Computed values

- ordered Cd<sub>0.2</sub>Hg<sub>0.4</sub>Zn<sub>0.4</sub>Se [R3m, rhombohedral], +3.6% equibiaxial strain in (0001): LDA (remark: doubtful: the gap is so narrow that the bands may be crossed or inverted) calculated lowest direct band-gap energy E<sub>dir</sub> 0.022 eV
- ordered Hf<sub>0.25</sub>Zr<sub>0.75</sub>N [Pm-3m, cubic]: PBEsol bulk modulus B 274 GPa
- Cd2GeSe4 [I-42m], +2.4% biaxial strain in the (001) plane: MACE-MPA-0 (machine-learned potential) volume per atom 30.5 Å³/atom
- Nb<sub>2</sub>Pt<sub>3</sub> [I4/mmm, tetragonal]: HSE06 calculated bandgap energy 0.00 eV
- SrMgS<sub>2</sub>O<sub>8</sub> [R-3, rhombohedral], -1.5% equibiaxial strain in (0001): HSE06 calculated lowest direct band-gap energy E<sub>dir</sub> 8.255 eV, strain energy 2.202 meV per atom, direction-averaged in-plane stress σ<sub>ip</sub> (positive for tension) -2.001 GPa
- ordered Hf<sub>0.5</sub>Ti<sub>0.5</sub>Ru [Fm-3m, cubic], +1.2% equibiaxial strain in (001): rSCAN D(E) averaged from about 0.2 eV below to about 0.2 eV above E<sub>F</sub> 0.194 states/eV per atom
- Zr3ZnPtNiAl3 [P-6]: MACE-MPA-0 (machine-learned potential) bulk modulus B 126 GPa
- Zn<sub>5</sub>NiO<sub>6</sub> [C2/m, monoclinic]: r²SCAN+rVV10 volume per atom 9.5 Å³/atom
- COS [R3m, rhombohedral], at 3 GPa: HSE06+D3 (remark: without LO-TO splitting) maximum zone-center phonon frequency (no LO-TO splitting) 2094 cm^-1; vs experiment: COS (R3m): highest zone-centre phonon = 2004 cm⁻¹ (film, 65 K, infrared transmission at normal incidence)
- Li<sub>2</sub>HgSnTeSe<sub>3</sub> [Cm, monoclinic]: HSE06 (remark: doubtful: it includes the strain energy of another functional's geometry) enthalpy of formation -0.74 eV/atom
- Cs<sub>2</sub>PbBr<sub>4</sub> [C2/m, monoclinic], +1% equibiaxial strain in (010): r2SCAN strain energy 0.667 meV per atom, direction-averaged in-plane stress σ<sub>ip</sub> (positive for tension) 0.263 GPa
- Cd2Si2PSb3 [C2]: HSE06 average nearest-neighbor distance around Sb (CN = 4) 2.699 Å